| Formula | Symmetry | Case | experiment | Method | Remark | Result |
|---|---|---|---|---|---|---|
| VNiCu | #44 | uniaxial strain ∥ [001]: -3% | - | vdW-DF-cx | doubtful: the k-mesh, or the interpolation on it, may be too coarse | density of states at the Fermi energy 0.667 states/eV per atom |
| GaSbP2 | #115 | pressurized to 1.5 GPa | - | PBEsol+D3 | - | density of states at the Fermi energy 0.469 states/eV per atom; average band velocity magnitude at EF 5.725 10⁵ m/s |
| NbW | #65 | - | - | RPBE | - | density of states at the Fermi energy 0.659 states/eV per atom; average band velocity magnitude at EF 7.191 10⁵ m/s |
| Nb | Fm-3m | - | - | DFT-LDA | - | density of states at the Fermi energy 1.465 states/eV per atom; average band velocity magnitude at EF 5.374 10⁵ m/s |
| Mg2LiIr3In2 | #115 | lattice parameters set to Mg2LiNi3In2 values | - | optB88-vdW | - | density of states at the Fermi energy 0.252 states/eV per atom |
| PdAuSn8 | C222 | - | - | DFT (PBEsol) | doubtful | density of states at the Fermi energy 0.446 states/eV per atom |
| WReO6 | P4/mmm | at 6 GPa | - | vdW-DF-cx | - | density of states at the Fermi energy 0.160 states/eV per atom |
| Pb2ZrNbO6 | #25 | - | - | DFT (r2SCAN) | - | density of states at the Fermi energy 0.254 states/eV per atom |
| Ta2Si | #140 | - | - | DFT-LDA | - | density of states at the Fermi energy 0.528 states/eV per atom |
| half-Heusler LiAuSb | - | +3% [110] uniaxial strain, lateral dimensions fixed | - | DFT-LDA | - | density of states at the Fermi energy 0.412 states/eV per atom; average band velocity magnitude at EF 8.065 10⁵ m/s; total energy per atom referenced to zero strain 4.793 meV per atom; σ (uniaxial, tension positive) 2.461 GPa |
| MnFeBr4 | - | ultrathin sheet, uniaxial strain of +2% in the sheet plane, transverse to the shortest primitive vector | - | DFT-LDA | - | density of states at the Fermi energy 1.099 states/eV per atom; degree of spin polarisation around EF -99.99 %; max. atomic spin moment ms 4.326 μ_B |
| NbS2 | - | ultrathin sheet, both in-plane lattice constants changed by +1% | - | DFT (r2SCAN) | - | density of states at the Fermi energy 1.022 states/eV per atom; total energy per atom referenced to zero strain 2.847 meV per atom; average in-plane stress (tensile positive) 1.502 N/m |
| Ti2CN | #123 | (001) biaxial strain, ε = +3% | - | DFT (PBE) | - | density of states at the Fermi energy 0.348 states/eV per atom; average band velocity magnitude at EF 5.634 10⁵ m/s; total energy per atom referenced to zero strain 31.54 meV per atom; half-trace of the in-plane stress tensor (compression negative) 15.47 GPa |
| HfReS2Se2 | #156 | - | - | PBE+D3(BJ) | - | density of states at the Fermi energy 0.595 states/eV per atom |
| 1T-ZrTe2 | - | - | - | DFT (r2SCAN) | - | density of states at the Fermi energy 0.206 states/eV per atom; average band velocity magnitude at EF 3.476 10⁵ m/s |
| SbO2 | Fm-3m | - | - | DFT-LDA | - | density of states at the Fermi energy 0.479 states/eV per atom; average band velocity magnitude at EF 3.909 10⁵ m/s |
| Cu2FeSn | #38 | pressurized to 4 GPa | - | DFT (PBE) | - | density of states at the Fermi energy 0.590 states/eV per atom; degree of spin polarisation around EF -33.66 %; max. atomic spin moment ms 2.246 μ_B |
| Ca2TiVO6 | #123 | - | - | WC | doubtful | density of states at the Fermi energy 0.266 states/eV per atom; max. atomic spin moment ms 0.471 μ_B |
| CdGeN2 | P3m1 | +1% biaxial strain in the (10-10) plane | - | DFT (PBEsol) | - | density of states at the Fermi energy 0.120 states/eV per atom; total energy per atom referenced to zero strain 1.948 meV per atom; half-trace of the in-plane stress tensor (compression negative) 2.359 GPa |
| rock-salt ZrN | Fm-3m | - | shear modulus 153 GPa (rock salt, average shear modulus), Young's modulus 510 GPa (fcc), C11 471 GPa (295 K, neutron scattering), C12 88 GPa (295 K, neutron scattering) | DFT (PBE) | - | density of states at the Fermi energy 0.348 states/eV per atom; average band velocity magnitude at EF 9.903 10⁵ m/s; Hill shear modulus 152.6 GPa; E_VRH 380.5 GPa; elastic stiffness coefficient c11 533.4 GPa; elastic stiffness coefficient c12 109.2 GPa |
| SiGe | Fm-3m | - | - | RPBE | - | density of states at the Fermi energy 0.465 states/eV per atom; average band velocity magnitude at EF 13.77 10⁵ m/s |
| CuBiH4 | #65 | - | - | rev-vdW-DF2 | - | density of states at the Fermi energy 0.211 states/eV per atom |
| SrHfC4 | #12 | - | - | RPBE | - | density of states at the Fermi energy 0.243 states/eV per atom |
| Cu2CdSnO4 | P-3m1 | at 5 GPa | - | PBE+D3(BJ) | - | density of states at the Fermi energy 0.323 states/eV per atom; max. atomic spin moment ms 0.185 μ_B |
| TaSnS4 | #10 | - | - | PBE+D3(BJ) | - | density of states at the Fermi energy 0.487 states/eV per atom |
| WC-type VN | P-6m2 | - | - | DFT (r2SCAN) | - | density of states at the Fermi energy 0.090 states/eV per atom |
| HfZrCSe | #160 | (0001) biaxial strain, ε = +1.2% | - | DFT (PBE) | doubtful: the smearing may have much effect on the result | density of states at the Fermi energy 0.242 states/eV per atom |
| ordered PdCuIn0.5Ga0.5 | #187 | - | - | DFT-LDA | - | density of states at the Fermi energy 0.377 states/eV per atom |
| SiPb | #225 | - | - | DFT (PBEsol) | - | density of states at the Fermi energy 0.580 states/eV per atom; average band velocity magnitude at EF 13.52 10⁵ m/s |
| ZnCuO2 | P4/mmm | - | - | DFT (PBE) | - | density of states at the Fermi energy 0.366 states/eV per atom; average band velocity magnitude at EF 4.669 10⁵ m/s |
| alpha-Sn | #227 | - | - | PBE+SOC | - | density of states at the Fermi energy 0.079 states/eV per atom |
| NiAs-type PtSn | #194 | - | - | DFT (PBEsol) | - | density of states at the Fermi energy 0.387 states/eV per atom; average band velocity magnitude at EF 9.417 10⁵ m/s |